Q: What does r2SCAN meta-GGA give for orthorhombic SiTi in Cmmm, No. 65 (+0.75% isotropic strain within the (001) plane) (remark: without LO-TO splitting)?
A: The top zone-centre optical mode is 364 cm^-1.

Q: What does PBE+D3(BJ) give for hexagonal SSeTi in P6_3mc, No. 186?
A: The volume per atom is 19.7 Å³/atom.

Task: estimate the DFT (PBE) result for In2PSb in P3m1 (-3.6% biaxial strain in the (10-10) plane).
Answer: DOS within ~0.2 eV of EF 0.052 states/eV per atom

Task: estimate the PET-MAD-S 1.6 (machine-learned potential) result for hexagonal C2SbTa in P6_3mc, No. 186 (remark: doubtful: it relaxed to a cell whose proportions differ from the given one's by over 8%).
Answer: formation enthalpy 0.56 eV/atom

Experimentally, AlO3Y (P63/mmc) has a volume of 12.34 Å³/atom (diffraction).
Q: What does MACE-MPA-0+D3(BJ) (machine-learned potential) give for rhombohedral AlO3Y in R32, No. 155?
A: The volume per atom is 11.5 Å³/atom.

As measured, unstrained AuMn (phase not stated) has an ordered moment of 4.6 μB (for Mn, neutron diffraction).
Task: estimate the r2SCAN meta-GGA result for beta-AuMn (-3% isotropic strain within the (111) plane).
Answer: DOS within ~0.4 eV of EF 0.433 states/eV per atom and largest atomic spin magnetic moment 4.131 μB

Task: estimate the PBEsol+D3(BJ) result for monoclinic GeO2 in C2/c, No. 15 (+1% isotropic strain within the (001) plane).
Answer: CBM effective mass 0.56 m_0

Q: What does DFT (PBE) give for NiCoIn in P63/mmc (on the lattice of NiAuIn)?
A: The total magnetic moment per atom is 0.55 μB/atom.